Crystal; Symmetry; Case; Functional; Remark; Cell volume per atom [A^3/atom]; measured
Ga2Al4P3As3; Pm, monoclinic; -1% biaxial strain parallel to (001); GFN1-xTB (tight binding); -; 22; -
Ba3Tb2O5Cl2; I4/mmm; -; SevenNet-l3i5 (machine-learned potential); -; 21; -
Be2SnGePAs3; P1; at 0.5 GPa; DFT (r2SCAN); -; 20; -
ZrTiGe2O8; I-4; +1.2% biaxial strain in the (001) plane; hybrid DFT (HSE06); -; 10; -
HoGa2; Fd-3m; -; DFT-PBEsol; -; 19; HoGa2 (P6/mmm): volume = 20.51 Å³/atom (diffraction)
HfSSe; P2, monoclinic; -; rev-vdW-DF2; doubtful: it relaxed to a cell whose proportions differ from the given one's by over 8%; 29; -
ordered Sr2Cu2As0.5P0.5Bi; P-6m2, hexagonal; -; PET-MAD-S 1.6 (machine-learned potential); -; 25; -
ZrIr7; Fm-3m; -1% uniaxial strain along [110]; DFT (r2SCAN); -; 15; -
ordered PbSe0.8Te0.2; I4/m, tetragonal; -; SOGGA; -; 29; -
PbH3F; Pnma, orthorhombic; -; rev-vdW-DF2; -; 16; -
Cs2SiH6; Fm-3m, cubic; -1% uniaxial deformation along [001]; MS2; -; 17; -
MgCd5S6; C222, orthorhombic; -; DFT (r2SCAN); -; 25; -
Cu2ZnSnS3Se; Cc, monoclinic; +3% biaxial strain parallel to (001); SG4; -; 21; -
ordered AgAl0.5Ga0.5O2; R-3m, rhombohedral; -; hybrid DFT (HSE06); -; 12; -
ZnRhSi2; P4/nmm, tetragonal; +4.5% uniaxial deformation along [010]; DFT-PBEsol; -; 14; -
BaHfN2; P4/nmm, tetragonal; -; vdW-DF-cx; -; 18; -
Au2InBi3; P4/mmm, tetragonal; -; DFT-PBEsol; -; 25; -
Mg2CuGaSe4; Ama2, orthorhombic; -; DFT (r2SCAN); -; 24; -
La2Ni2O5; Pbam, orthorhombic; -; MACE-MPA-0 (machine-learned potential); -; 13; -
FeCo4Ni2; R3m, rhombohedral; -0.5% biaxial strain parallel to (0001); MEAM (force field); -; 11; -
antimony(III) telluride; P-3m1, trigonal; -; r2SCAN+D3(BJ); -; 33; Sb2Te3 (R-3m): volume = 31.24 Å³/atom (diffraction)
tellurium trioxide; P6322, hexagonal; -; PET-MAD-S 1.6+D3(BJ) (machine-learned potential); -; 11; TeO3 (R-3c): volume = 11.27 Å³/atom (diffraction)
wurtzite copper(I) hydride; -; -; DFT (LDA); -; 7; volume = 8.36 Å³/atom (diffraction)
Mn4AlC2As; P-6m2, hexagonal; spin-unpolarized; DFT (r2SCAN); -; 11; -